Simulation summary

formula & space group & functional & volume [Å³/atom] & experiment \\
\hline
TiVRuSn & F$\bar{4}$3m & r²SCAN & 16 & - \\
eta-AuSn$_4$ & Ccce & vdW-DF3-opt2 & 26 & AuSn4 (Aea2): volume 24.84 Å³/atom (diffraction) \\
Cd3Zn2Te5 & Cm & r²SCAN & 32 & - \\
AuAg4In & P-1 & r²SCAN & 18 & - \\
AgCu & P4/nmm & EAM (force field) & 14 & - \\
monoclinic magnesium tungsten oxide & - & HSE06 & 11 & volume 10.98 Å³/atom (diffraction) \\
rock-salt calcium monotelluride & - & PET-MAD-S 1.6 (machine-learned potential) & 33 & volume 31.93 Å³/atom (diffraction) \\
SrInP & Pnma & PBEsol & 27 & - \\
Ti$_2$Mn$_8$AlGa & P$\bar{4}$m2 & PBEsol & 12 & - \\
MoCu$_2$Ru$_2$Ni$_3$ & Pmm2 & vdW-DF2 & 14 & - \\
IrRh2CoAl4 & R-3m & r²SCAN & 13 & - \\
Cu2PrSn2 & #129 & MACE-MPA-0 (machine-learned potential) & 22 & - \\
LaCu$_2$F$_6$ & C2/m & r²SCAN & 15 & - \\
Au2Sn3 & R-3c & r²SCAN & 25 & - \\
InSiTe$_3$ & C2/m & rVV10 & 33 & - \\
RaMg2S3 & Immm & HSE06 & 24 & - \\
EuSeS & Cm & PET-OMat-S (machine-learned potential) & 26 & - \\
TaNb6Co6 & R-3m & PET-OMat-S (machine-learned potential) & 14 & - \\
AuAg2 & Immm & r²SCAN & 17 & - \\
SrCa$_4$Bi$_2$O$_2$ & Pmm2 & SCAN & 25 & - \\
ScBiS$_2$ & C2/c & PET-OMAD-S (machine-learned potential) & 24 & - \\
Sr2Ba3CaN2Sb2 & Fmmm & LDA & 28 & - \\
CoPt$_2$Ni$_3$ & P3m1 & PBEsol & 12 & - \\
Mg2HfTiP4 & P-1 & r²SCAN & 18 & - \\
Rb$_2$MnI$_6$ & Fm$\bar{3}$m & r²SCAN+rVV10 & 39 & - \\
Li$_2$RaSnSe$_4$ & I$\bar{4}$2m & PBEsol & 27 & - \\
InAlGa4PAs5 & Cm & WC & 24 & - \\
Ba2Zn3GaSn4 & P-4m2 & PBEsol & 25 & - \\
Ga$_5$PAs$_3$Sb & Imm2 & PBEsol & 23 & - \\
Bi$_4$P$_3$Se & Pm & HSE06 & 26 & - \\
In$_3$PAs$_2$ & Pm & PBEsol & 27 & - \\
HfSc$_5$Ru$_4$Ni$_2$ & I4/mmm & r²SCAN & 16 & - \\